{"formula": "hexagonal ordered FeSn0.5Si0.5", "sg": "P-6m2", "xc": "PET-OMat-S (machine-learned potential)", "Voigt–Reuss–Hill shear modulus [GPa]": 58.15, "VRH Young's modulus [GPa]": 151.9, "C11 [GPa]": 215.5, "C12 [GPa]": 121.7, "C13 [GPa]": 67.21, "C33 [GPa]": 236.9}
{"formula": "WC-type NbN", "xc": "SCAN", "DOS within ~0.4 eV of E_F [states/eV per atom]": 0.099}
{"formula": "monoclinic ZrS2(001) surface", "sg": "P2_1/c", "case": "thickness t = 6.2 Å", "xc": "PBEsol", "γ_surf [J/m²]": 0.64}
{"formula": "rhombohedral ordered AlP0.5As0.5(11-20) surface", "sg": "R3m", "case": "thickness t = 7.9 Å", "xc": "LDA", "remark": "doubtful: it includes the strain energy of another functional's geometry", "γ_surf [J/m²]": 0.96}
{"formula": "NaTl-type LiZn", "sg": "Fd-3m", "xc": "PBEsol", "volume [Å^3/atom]": 14.0, "measured": "volume = 15.14 Å³/atom (diffraction)"}
{"formula": "ZnGeO3", "sg": "C2/c", "xc": "SevenNet-l3i5 (machine-learned potential)", "volume [Å^3/atom]": 12.5}
{"formula": "lautite (CuAsS)", "case": "(010) surface plane, thickness t = 5.7 Å", "xc": "r²SCAN", "IP [eV]": 5.09}
{"formula": "Si3Ge2Sn", "sg": "P3m1", "case": "(11-20) surface, 6.0 Å film, hydrogen-capped", "xc": "PBEsol", "calculated E_g [eV]": 1.34}
{"formula": "HfTiSi4", "sg": "Amm2", "xc": "PET-OMAD-S (machine-learned potential)", "remark": "without LO-TO splitting", "highest phonon wavenumber at q = 0 (without LO–TO splitting) [cm^-1]": 446}
{"formula": "tetragonal ZrOS", "sg": "P4/nmm", "xc": "r²SCAN", "calculated largest E_g near the Fermi energy [eV]": 1.189, "calculated highest occupied to lowest unoccupied eigenvalue gap [eV]": 1.189}
{"formula": "trigonal WSiGe(0001) surface", "sg": "P3_212", "case": "thickness t = 6.7 Å", "xc": "LDA", "electron work function [eV]": 4.62}
{"formula": "rhombohedral MgZn2In2O6", "sg": "R3m", "xc": "SevenNet-l3i5 (machine-learned potential)", "C44 [GPa]": 43.73, "VRH Poisson's ratio": 0.345}
{"formula": "CoFe", "sg": "Cmmm", "case": "(010) surface, 8.0 Å film", "xc": "PET-OMat-S (machine-learned potential)", "γ_surf [J/m²]": 2.30}
{"formula": "trigonal In2GaPAs2(11-20) surface", "sg": "P3m1", "case": "thickness t = 8.4 Å", "xc": "PBE", "electron affinity χ [eV]": 4.01}
{"formula": "monoclinic ordered In0.5Ga0.5N(010) surface", "sg": "Cm", "case": "thickness t = 6.8 Å", "xc": "PBE", "⟨d_NN⟩ [Å]": 1.966, "slab thickness between the outermost nuclei [Å]": 5.458, "minimum distance between any two atoms [Å]": 1.864}
{"formula": "trigonal ordered PbS0.5Se0.5(11-20) surface", "sg": "P3m1", "case": "thickness t = 4.2 Å", "xc": "TPSS", "remark": "doubtful: it includes the strain energy of another functional's geometry", "γ_surf [J/m²]": 0.20}
{"formula": "orthorhombic CaAg", "sg": "Cmcm", "xc": "PBE", "DOS within ~0.4 eV of E_F [states/eV per atom]": 0.532}
{"formula": "layered hexagonal AlN", "sg": "P63/mmc", "case": "neutral H interstitial, 48-atom cell", "xc": "r²SCAN", "calculated largest E_g near the Fermi energy [eV]": 2.075, "calculated highest occupied to lowest unoccupied eigenvalue gap [eV]": 1.175, "measured": "undoped AlN (phase not stated): band gap = 6.2 eV (298 K, second group's measurement, ±0.1 eV, optical absorption)"}
{"formula": "orthorhombic Sn4SiGe3O16", "sg": "Immm", "xc": "PBEsol", "incompressibility [GPa]": 218}
{"formula": "CaF2", "sg": "Fm-3m", "case": "Se substituting for F, 1 in 16", "xc": "PBE", "total spin magnetic moment of the cell [Bohr magnetons]": 1, "maximum site-projected spin moment [Bohr magnetons]": 0.796}
{"formula": "rhombohedral KNbO3", "xc": "r²SCAN", "calculated largest E_g near the Fermi energy [eV]": 2.810, "calculated highest occupied to lowest unoccupied eigenvalue gap [eV]": 2.810}
{"formula": "cubic VCo2Sn", "sg": "Fm-3m", "xc": "PBEsol", "remark": "doubtful: the smearing may have much effect on the result", "magnetic moment per atom [μB per atom]": 0.73, "measured": "saturation moment per atom = 0.302 μB (L2_1 Heusler)"}
{"formula": "orthorhombic HfGe2(001) surface", "sg": "Cmcm", "case": "thickness t = 5.6 Å", "xc": "PBEsol", "γ_surf [J/m²]": 1.53}
{"formula": "OsSe2", "case": "(001) thin film, thickness ≈ 9 Å, S substituted for the outermost Se", "xc": "PBE", "electron affinity χ [eV]": 4.64}
{"formula": "β-Si3N4", "xc": "HSE06@PBE", "calculated largest E_g near the Fermi energy [eV]": 5.689, "calculated highest occupied to lowest unoccupied eigenvalue gap [eV]": 5.689, "measured": "Si3N4 (amorphous): band gap = 5.0 eV (approximate value)"}
{"formula": "monoclinic ZnSiO3", "sg": "C2/m", "xc": "PBE", "average distance d_avg from Si to the 6 nearest atoms [Å]": 1.819}
{"formula": "hexagonal Cu6PtNi", "sg": "P-6m2", "xc": "EAM (force field)", "volume [Å^3/atom]": 11.7}
{"formula": "cubic ordered Hf0.75Zr0.25N", "sg": "Pm-3m", "xc": "PBE", "S-wave velocity of the polycrystalline material [km s⁻¹]": 3.590, "θ_D from the mean sound velocity [K]": 521.9}
{"formula": "Mg7Ge7C2N12", "sg": "R-3", "case": "far pair", "xc": "PBEsol", "shortest C–C distance [Å]": 5.051}
{"formula": "rock-salt HfN", "sg": "Fm-3m", "case": "(110) surface, 11.3 Å film", "xc": "LDA", "DOS within ~0.2 eV of E_F [states/eV per atom]": 0.405}
{"formula": "monoclinic ordered GaTe0.25Se0.75", "sg": "Cm", "xc": "MACE-MPA-0+D3(BJ) (machine-learned potential)", "E_f [eV/atom]": -0.52}
{"formula": "hexagonal MoSSe", "sg": "P-6m2", "case": "neutral V_Se defect, periodic cell with 24 atoms", "xc": "HSEsol", "calculated largest E_g near the Fermi energy [eV]": 0.715, "calculated highest occupied to lowest unoccupied eigenvalue gap [eV]": 0.715, "measured": "MoSSe (P3m1): band gap = 1.96 eV (film, 1 layer, 13 K, scanning tunnelling spectroscopy)"}